We ran r2SCAN on Mo₆TbAs₂S₆ (#148) and found that its density is 6.39 g/cm³, its energy above competing phases is 168 meV/atom and its states at Fermi level is 0.44 per eV per atom.
When KZn4P3 (R-3m) is calculated with r2SCAN, the volume is 19.9 Å³/atom. As measured, KZn4P3 (R-3m) has a volume of 20.19 Å³/atom (200 K, diffraction).
We ran r2SCAN, from the optical spectrum on In3GaSn (P21/m) (wavelength: 633, thickness: 10) and found that its plasma energy of the free electrons is 7.82 eV.
When ZrAuN₂ (#194) is calculated with r2SCAN (remark: the magnetic order is undecided), the largest atomic moment is 0.05 μB, the magnetisation is 0.03 T, the size of the spin polarisation at Fermi level is 2 % and the lead of parallel spins over the best other order is 0.0 meV per magnetic atom.
When MgPoF6 (R-3) is calculated with PBEsol, the formation energy is -2.69 eV/atom.
We ran r2SCAN on Yb4Rh7Ge6 (Im-3m) (remark: the magnetic order is undecided) and found that its magnetic moment is 0.09 μB/atom.
When cesium metatitanate (#64) is calculated with r2SCAN, the magnetic moment is 0.00 μB/atom.
When CaNaI₃ (#62) is calculated with r2SCAN+rVV10, the calculated band gap is 4.38 eV.
When RhCoLi₂O₄ (#26) is calculated with r2SCAN+U, the formation energy is -1.55 eV/atom.
We ran r2SCAN on SnIBr (Pnma) and found that its hole mass in the heaviest direction is 0.94 mₑ, its holes' distance to the next band at their edge is 0.00 eV, its electrons' least distance to the next band, among the states near their edge is 0.00 eV, its holes' least distance to the next band, among the states near their edge is 0.00 eV and its mean mass of the heavier carrier in r2SCAN is 0.87 mₑ.
When K2ZrS3 (Cmc21) (gap: HSE06, wavelength: 589, thickness: 500) is calculated with r2SCAN+rVV10 with independent particles and HSE06's gap, where absorption reaches 1 per μm, the photon energy at which absorption reaches 1 per μm is 2.77 eV.
When BiPtMg (#216) is calculated with r2SCAN+rVV10, the formation energy is -0.57 eV/atom.
When AcTaO4 (Cmc21) is calculated with r2SCAN, the density is 9.18 g/cm³, the energy above competing phases is -86 meV/atom and the cohesive energy is 7.34 eV/atom.
When BiPtLi (#216) is calculated with PBEsol, the logarithmic mean energy of the phonons that couple is 7.1 meV, the London penetration depth without defects is 40 nm, the coherence length without defects is 564 nm, the spread of the superconducting gap over the Fermi surface is 16 % and the product of λ and the phonons' mean square energy is 108 meV².
When CaLiSb (#216) is calculated with DD-RSH-CAM with spin-orbit coupling, the calculated band gap is 2.29 eV.
We ran r2SCAN on Ca₂SrP₂ (#164) and found that its density is 2.66 g/cm³, its energy above competing phases is -41 meV/atom and its cohesive energy is 3.90 eV/atom.
When shandite-type Pb₂Pd₃S₂ is calculated with r2SCAN+rVV10, the formation energy is -0.48 eV/atom.
When potassium sodium hexafluorosilicate (#149) is calculated with r2SCAN+rVV10, the density is 2.57 g/cm³ and the cohesive energy is 4.74 eV/atom.
We ran r2SCAN+rVV10 on Au₂Cs₂P₂S₆ (#12) and found that its volume is 27.1 Å³/atom.
We ran PBEsol on YCu2Ge2 (I4/mmm) and found that its phonon-limited resistivity at 300 K along the best direction is 12.06 μΩ cm, its ratio of the highest to the lowest resistivity by direction is 1.04, its phonon-limited resistivity at 77 K by Ziman's formula is 2.09 μΩ cm, its rise of the phonon-limited resistivity with temperature at 300 K is 0.36 % per K, its Drude lifetime of the electrons at 300 K is 16.4 fs and its plasma energy in PBEsol is 4.91 eV.
When InMgBr₃ (#63) is calculated with r2SCAN+rVV10, the formation energy is -1.31 eV/atom.
When AlInS₃ (#36) is calculated with r2SCAN+rVV10, the magnetic moment is 0.00 μB/atom.
We ran HSE06 on TaSbO₄ (#15) and found that its calculated band gap is 3.54 eV. As measured, TaSbO4 (Pna21) has a band gap of 3.7 eV (powder, diffuse reflectance).
We ran r2SCAN on antiperovskite Sr₃GeO (#62) and found that its electronic permittivity is 11.43.